DFT results

According to PBE+D3(BJ), Bi-2212 (Bi2Sr2CaCu2O8) in I4/mmm has a unit-cell edge length a of 3.724 Å, a lattice parameter c of 30.97 Å, a ρ of 6.869 g/cm³, a mean nearest-neighbour distance of 2.154 Å, a minimum first-shell distance around Bi of 2.054 Å and a maximum first-shell Bi–neighbour separation r_max of 2.054 Å. Experiment gives Bi2Sr2CaCu2O8 (I4/mmm) a = 3.825, c = 30.82 Å (powder X-ray diffraction) and a density of 6.4 g/cm³ (2212).

At the PBE+U level, HgMnF3 (mercury manganese fluoride) in Cmcm shows a unit-cell edge length a of 3.056 Å, a lattice parameter b of 14.12 Å and a lattice parameter c of 7.861 Å.

According to GGA-PBE, TaTiCo6Al4 intermetallic in Pmm2 (-1% (001) biaxial strain) has a unit-cell edge length a of 2.919 Å, a lattice parameter b of 5.762 Å, a lattice parameter c of 8.823 Å, a ρ of 7.725 g/cm³, a mean nearest-neighbour distance of 2.512 Å and a minimum first-shell distance around Ta of 2.531 Å.

According to rev-vdW-DF2, In2PI in P-6m2 (at 4 gigapascals) has a unit-cell edge length a of 3.976 Å, a lattice parameter c of 17.48 Å, a ρ of 5.376 g/cm³, a mean nearest-neighbour distance of 2.770 Å, a minimum first-shell distance around I of 3.047 Å and a maximum first-shell I–neighbour separation r_max of 3.047 Å.

At the GGA-PBEsol level, ZnSiN2 in P3m1 (+2.4% biaxial strain in the (0001) plane) shows a unit-cell edge length a of 3.117 Å, a lattice parameter c of 5.154 Å, a ρ of 4.652 g/cm³, a mean nearest-neighbour distance of 1.797 Å, a minimum first-shell distance around N of 1.663 Å and a maximum first-shell N–neighbour separation r_max of 2.093 Å.

According to r2SCAN meta-GGA, WMo intermetallic in Cmme (+2% (100) biaxial strain) has a unit-cell edge length a of 3.116 Å, a lattice parameter b of 4.570 Å, a lattice parameter c of 9.128 Å, a ρ of 14.30 g/cm³, a mean nearest-neighbour distance of 2.762 Å and a minimum first-shell distance around Mo of 2.761 Å.

According to rVV10, h-BN in P63/mmc (-2.4% uniaxial strain along [1-100]) has a unit-cell edge length a of 2.478 Å, a lattice parameter c of 6.644 Å, a ρ of 2.300 g/cm³, a mean nearest-neighbour distance of 1.429 Å, a minimum first-shell distance around B of 1.429 Å and a maximum first-shell B–neighbour separation r_max of 1.447 Å. Experiment gives unstrained BN (hexagonal, P63/mmc) a density of 2.27 g/cm³ (theoretical density). Experiment gives unstrained BN (hexagonal, graphite-like, P63/mmc) a = 2.504, c = 6.674 Å.

At the rev-vdW-DF2 level, Sn5O6 (tin oxide) in P21/c (+2.4% axial strain in the [001] direction) shows a unit-cell edge length a of 13.71 Å, a lattice parameter b of 4.836 Å, a lattice parameter c of 5.985 Å, a ρ of 5.778 g/cm³, a mean nearest-neighbour distance of 2.098 Å and a minimum first-shell distance around O of 2.096 Å.

According to r2SCAN meta-GGA, Sr2HfRuO6 (strontium hafnium ruthenium oxide) in P4/mbm (-2% (001) biaxial strain) has a unit-cell edge length a of 5.481 Å, a lattice parameter c of 8.251 Å, a ρ of 7.379 g/cm³, a mean nearest-neighbour distance of 2.106 Å, a minimum first-shell distance around Ru of 1.941 Å and a maximum first-shell Ru–neighbour separation r_max of 2.041 Å.

At the GGA-PBE level, ScAl2N3 (scandium aluminum nitride) in Cm shows a unit-cell edge length a of 11.76 Å, a lattice parameter b of 3.260 Å, a lattice parameter c of 7.654 Å, a ρ of 3.279 g/cm³, a mean nearest-neighbour distance of 1.930 Å and a β (conventional cell) of 103.3 degrees.

At the GGA-PBE level, Ba2SrTi3O9 (barium strontium titanium oxide) in Pm (+0.8% (001) biaxial strain) shows a unit-cell edge length a of 4.097 Å, a lattice parameter b of 3.999 Å, a lattice parameter c of 12.07 Å, a ρ of 5.458 g/cm³, a mean nearest-neighbour distance of 2.065 Å and a minimum first-shell distance around Sr of 2.652 Å.

According to GGA-PBEsol, ReMoO6 (rhenium molybdenum oxide) in P4212 has a unit-cell edge length a of 5.322 Å, a lattice parameter c of 7.605 Å, a ρ of 5.830 g/cm³ and a mean nearest-neighbour distance of 1.855 Å.